r2SCAN gives Bi2 Fe1 Tb6 (space group P-62m) a volume of 28.4 Å3/atom.
In experiments on Bi3 O2 S3 (I4/mmm), the volume is 20.31 Å³/atom (diffraction). r2SCAN+D4 predicts that Bi3 O2 S3 (space group I4/mmm) has a volume of 20.6 Å3/atom.
r2SCAN+rVV10 gives I1 Mn1 S1 (space group Pmmn) a volume of 26.2 Å3/atom.
r2SCAN predicts that layered perovskite Sr2MoO4 (space group I4/mmm) has a volume of 14.2 Å3/atom.
r2SCAN+U predicts that Cu7 La8 O24 Y1 (space group Pm-3m) has a volume of 11.9 Å3/atom.
PBEsol predicts that Co1 Mn3 Si4 (space group R3) has a volume of 11.0 Å3/atom.
r2SCAN predicts that U2ScNi9 (space group R3m) (no spin) has a volume of 13.2 Å3/atom.
r2SCAN predicts that Au4 Pd7 Y1 (space group P-1) has a volume of 16.5 Å3/atom.